crystal & space group & functional & bulk modulus B [GPa] & expt. \\
\hline
monoclinic AlZn$_{2}$AgSe$_{3}$S & Cm & r2SCAN+rVV10 & 68 & - \\
trigonal Pt$_{2}$Se$_{3}$S & P$\bar{3}$m1 & r2SCAN+rVV10 & 47 & - \\
tetragonal MnN (manganese mononitride) & P4/mmm & r²SCAN & 189 & MnN (I4/mmm): bulk modulus = 173 GPa (powder, X-ray diffraction in a diamond anvil cell) \\
monoclinic Sm$_{2}$Nd$_{4}$O$_{9}$ & C2/m & r²SCAN & 140 & - \\
Ga2AlGe3As3O18 & P321 & r2SCAN+rVV10 & 255 & - \\
tetragonal Au$_{2}$Pt$_{3}$Ni$_{2}$ & I4/mmm & r²SCAN & 205 & - \\
tetragonal Pt$_{4}$Fe$_{2}$Si & P4/mmm & r²SCAN & 219 & - \\
MnFe3PTe2Cl2 & Pc & r²SCAN & 23 & - \\
Cr3AsN & I4/mcm & r²SCAN & 153 & - \\
orthorhombic Zn$_{2}$Hf$_{2}$GeSi & Pmn2$_{1}$ & r²SCAN & 133 & - \\
triclinic V$_{9}$NiO$_{15}$ & P$\bar{1}$ & r²SCAN & 230 & - \\
trigonal Bi$_{2}$Li$_{5}$K$_{3}$ & P$\bar{3}$m1 & GGA-PBEsol & 10 & - \\
GeSbS3 & R-3 & r2SCAN+rVV10 & 17 & - \\
tetragonal Mo$_{4}$NbAs$_{4}$ & I4/m & r²SCAN & 157 & - \\
Y5Rh4 & Pnma & r²SCAN & 90 & - \\
orthorhombic Lu$_{2}$Ca$_{5}$O$_{8}$ & Immm & r²SCAN & 114 & - \\